| Compound | Space group | Method | Result | expt. |
|---|---|---|---|---|
| potassium molybdenum fluoride (K2MoF6) | C2/m, #12 | r2SCAN+U | calculated density 2.82 g/cm³ | - |
| BFN2Sr2 | Pnma, #62 | DFT-r2SCAN | atomic volume 16.4 A^3/atom | volume 16.40 Å³/atom (diffraction) |
| potassium hexachloromanganate(II) | Im-3m, #229 | r2SCAN+U+rVV10 | formation enthalpy -2.03 eV per atom | - |
| Ba5Ta4S15 | R-3m | HSEsol | atomic volume 23.5 A^3/atom | - |
| intermetallic LiMg3Au2 | P4mm, #99 | DFT-r2SCAN | atomic volume 17.8 A^3/atom | - |
| nickel tin sulfide (NiSn3S6) | C2/m, #12 | DFT-r2SCAN | calculated density 4.45 g/cm³; formation energy with respect to competing phases 49 meV atom⁻¹; E_coh per atom 3.66 eV per atom | - |
| Chevrel-phase LaMo6Se8 | - | DFT-r2SCAN | formation enthalpy -0.89 eV per atom | - |
| GdSi2 | P6/mmm | DFT-PBE | largest local moment 6.95 μ_B; saturation magnetic polarisation J_s 0.00 T; abs(P(E_F)) 0.0 %; FM stabilisation energy against the most favourable competing order -50 meV per magnetic atom | - |
| potassium tantalum selenide (K3TaSe4) | I-43m, #217 | DFT-r2SCAN | atomic volume 32.5 A^3/atom | - |
| zinc iodate | P21, #4 | r2SCAN+rVV10 | formation enthalpy -0.68 eV per atom | - |
| alpha-vanadyl sulfate | P4/n, #85 | r2SCAN+rVV10 | atomic volume 11.0 A^3/atom | volume 11.48 Å³/atom (diffraction) |
| intermetallic Ca2MgAu3 | R-3m, #166 | DFT-r2SCAN | calculated density 8.90 g/cm³; formation energy with respect to competing phases 113 meV atom⁻¹; E_coh per atom 3.35 eV per atom; electronic DOS g(E_F) 0.50 per eV per atom | - |
| niobium palladium antimonide (Nb3Pd4Sb4) | P-43m, #215 | DFT-PBE | largest local moment 0.59 μ_B; saturation magnetic polarisation J_s 0.13 T; abs(P(E_F)) 62 %; FM stabilisation energy against the most favourable competing order 28 meV per magnetic atom | - |
| NaB2F7 | R-3 | DFT-r2SCAN | ε_∞ (r2SCAN) 1.57 | - |
| CsFe2P2 | I4/mmm | DFT-PBE | formation enthalpy -0.52 eV per atom | - |
| sodium barium palladium hydride (NaBaPdH3) | P63/mmc, #194 | r2SCANh | formation enthalpy -0.54 eV per atom | - |